First-principles data

P63mc AlN(10-10) on I-42d CuAlS2(101) by r²SCAN+rVV10 → d_min (film–substrate) 1.88 Å
Na2Se(111) grown on KAgO(101) by r²SCAN+rVV10 → interfacial work of separation 0.450 J m⁻², d_min (film–substrate) 2.29 Å, dipole-induced potential shift at the interface 1.16 eV
Fm-3m RbF(100) on Pnma LaScO3(001) by r²SCAN+rVV10 with HSE06 band edges → valence-band edge of RbF above that of LaScO3 -3.26 eV, conduction-band edge of RbF above that of LaScO3 -1.35 eV
Si(100)–Ca interface by r²SCAN with HSE06 band edges → electron barrier height 0.0942 eV, hole barrier height 1.02 eV; vs experiment: Ca on Si: Schottky barrier for electrons = 0.4 eV (300 K, n-type; average where reported values spread)
Os3 Sc1 Ti1 Zr1 (P4mm, No. 99) by r2SCAN → total magnetic moment per atom 0.00 μ_B/atom
P4mm PbTiO3(100) on P-4m2 Si3Ge(210) [diamond structure (310)] by r²SCAN+rVV10 with HSE06 band edges → valence-band edge of PbTiO3 above that of Si3Ge -2.16 eV, conduction-band edge of PbTiO3 above that of Si3Ge -0.126 eV
Ru4Si3(001) on MgBr2(0001) by r²SCAN+rVV10 with HSE06 band edges (remark: this method failed a lab check: a barrier's change between two metals on one substrate) → electron barrier height 1.52 eV, hole barrier height 3.94 eV
t-hafnium dioxide by r2SCAN → G 64 GPa, modulus of elasticity in tension 173 GPa; vs experiment: HfO2 (P21/c): shear modulus = 109.2 GPa (powder, sonic resonance at room temperature); HfO2 (monoclinic, P21/c): Young's modulus = 246 GPa (ceramic, 298 K)
hexagonal MoS2(0001) grown on cubic LaAlO3(110) by r²SCAN+rVV10 → interfacial work of separation 0.422 J m⁻², d_min (film–substrate) 2.86 Å, dipole-induced potential shift at the interface 0.134 eV
Fm-3m Pt(111) on Cmcm CaAg(010) by r²SCAN+rVV10 → interfacial work of separation 3.10 J m⁻², d_min (film–substrate) 2.73 Å, work function difference (Pt minus CaAg) 3.05 eV
TbMg(110) on CdF2(110) by r²SCAN+rVV10 with HSE06 band edges (remark: this method failed a lab check: a barrier's change between two metals on one substrate; 4f levels left out) → electron barrier height -0.0734 eV, hole barrier height 5.30 eV
TbAsO4(110)/La2Si2O7(001) heterointerface by r²SCAN+rVV10 with HSE06 band edges (remark: 4f levels left out) → valence-band edge of TbAsO4 above that of La2Si2O7 -0.973 eV, conduction-band edge of TbAsO4 above that of La2Si2O7 -1.92 eV
TaB (Fm-3m) by r2SCAN → formation energy per atom -0.73 eV/atom
1L-InSe contacted by Tl(0001) by r²SCAN+rVV10 with HSE06 band edges (remark: this method failed a lab check: a barrier's change between two contacts, against spectra) → electron barrier height 0.0568 eV, hole barrier height 2.36 eV
R-3c Fe2O3(0001) on Fm-3m Na2Te(111) by r²SCAN+rVV10 with HSE06 band edges → valence-band edge of Fe2O3 above that of Na2Te -0.466 eV, conduction-band edge of Fe2O3 above that of Na2Te 0.257 eV
Ima2 Ca2Al2O5(010) on P3221 SiO2(10-10) by r²SCAN+rVV10 with HSE06 band edges → valence-band edge of Ca2Al2O5 above that of SiO2 2.24 eV, conduction-band edge of Ca2Al2O5 above that of SiO2 -0.338 eV